DFT results

Formula	Space group	System	Method	Remark	Result	experiment
Be2SiO4	R-3	-	r²SCANh	of the electrons alone, at long wavelengths	n 1.64; optical birefringence 0.0146	refractive index 1.654 (phenacite, at 589 nm, single listed index), size of the birefringence 0.016 (phenakite, single crystal, at 589 nm)
ScF3	Pm-3m	-	r²SCAN+rVV10	-	theoretical energy band gap 7.02 eV	-
scheelite-type CaMoO4	I41/a	on the r2SCAN structure	r²SCAN with independent particles and HSE06's gap, at 589 nm	-	n 2.11; optical birefringence 0.0662	refractive index 1.974 (powellite, tetragonal, at 589 nm), size of the birefringence 0.011 (powellite, at 589 nm)
GdH2NO5	#4	-	PBE+D3	-	theoretical smallest direct gap 3.41 eV	-
zinc-blende BP	F-43m	-	r²SCANh	-	TO phonon frequency at Γ 833 cm⁻¹	zone-centre TO phonon 799 cm⁻¹ (zincblende)
AgI	#216	-	PBE0	-	theoretical energy band gap 3.17 eV	band gap 2.8 eV (zincblende)
CeClMoO4	#7	-	r²SCAN+U, with Ce³⁺ and U = 5 eV	-	theoretical energy band gap 3.06 eV	-
Al2SiO4(OH)2	Pnma	-	optB88-vdW	-	V/N 8.3 Å³ per atom	-
AlAs	-	-	vdW-DF-cx	-	V/N 22.9 Å³ per atom	volume 22.67 Å³/atom (diffraction)
akimotoite (MgSiO3)	R-3	-	GGA-PBEsol	-	C33 348 GPa; C44 101 GPa; C66 144 GPa	C33 382 GPa (ilmenite, single crystal), C44 106 GPa (ilmenite structure, 298 K), C66 152 GPa (ilmenite, single crystal)
2D layered perovskite Cs3I9Sb2	-	at the r2SCAN+rVV10 geometry	G0W0@PBE	-	theoretical energy band gap 2.26 eV	band gap 2.04 eV (2D layered, approximate)
smithsonite (CO3Zn)	-	-	B3LYP	-	C33 152 GPa; C44 37.3 GPa; C66 63.0 GPa	-
hexagonal GaMnPt	#194	-	r²SCAN+D4	-	V/N 14.9 Å³ per atom	volume 15.08 Å³/atom (diffraction)
F2S3SnSr2	#62	r²SCAN-relaxed geometry	G0W0@HSE06	-	theoretical energy band gap 4.18 eV	F2S3SnSr2 (orthorhombic): band gap 3.06 eV
C15 LaRh2	#227	-	GGA-PBEsol	-	net magnetization 0.00 Bohr magnetons per atom	-
Ga4S7Sn	#7	-	HSEsol	-	theoretical smallest direct gap 3.46 eV	band gap 3.1 eV (monoclinic)
BiPS4	#73	-	revPBE	-	V/N 28.2 Å³ per atom	volume 24.13 Å³/atom (diffraction)
A15 IrV3	-	-	r²SCAN+D4	-	a 4.745 Å	a = 4.785 Å (Cr3Si type)
RbY(TeO3)2	Pnma	on the r2SCAN structure	G0W0@r²SCAN	-	theoretical smallest direct gap 5.37 eV	-
BiMn2O5	Pbam	-	revPBE	-	clamped-ion dielectric permittivity ε(∞) 9.19	-
C15 HfV2	-	-	B3LYP	-	spin moment at the V site 1.59 μ_B	-
La3Ni	#62	-	vdW-DF2	-	a 7.418 Å; b lattice parameter 10.613 Å; lattice parameter c 6.821 Å	-
ClOV	#59	-	PBE+U	-	V/N 19.2 Å³ per atom	volume 16.44 Å³/atom (diffraction)
V2GeC	P63/mmc	-	vdW-DF-cx	-	C33 299 GPa; C44 163 GPa; C66 86.1 GPa	-
CsDyTe3Zn	#63	-	PBE0	-	a 4.423 Å; b lattice parameter 17.196 Å; lattice parameter c 11.693 Å	a = 4.384, b = 16.709, c = 11.619 Å (153 K, diffraction, on the paper's own axes)
Ag2Mo2O7	P-1	-	r²SCAN+D4	-	static dielectric constant ε0 16.0	static permittivity 13.3 (ceramic, microwave frequency, sintered at 460 °C)
AlC3Ta4 MAX phase	-	-	RPBE	-	a 3.117 Å; lattice parameter c 24.801 Å	a = 3.087, c = 23.7 Å (β (413 MAX phase))
AsYb	#225	-	DFT-LDA	-	net magnetization 0.00 Bohr magnetons per atom	-
Bi4GeTe7	#164	-	AM05	-	theoretical energy band gap 0.47 eV	band gap 0.21 eV (powder, temperature dependence of resistivity in the intrinsic region)
cubic BaF2	#225	-	HSE	-	theoretical energy band gap 8.74 eV	band gap 10.6 eV
CSTi2 MAX phase	-	-	r²SCAN	-	cohesion energy 6.41 eV atom⁻¹	-
AuHf	#129	-	HSE06+D3	-	V/N 18.5 Å³ per atom	-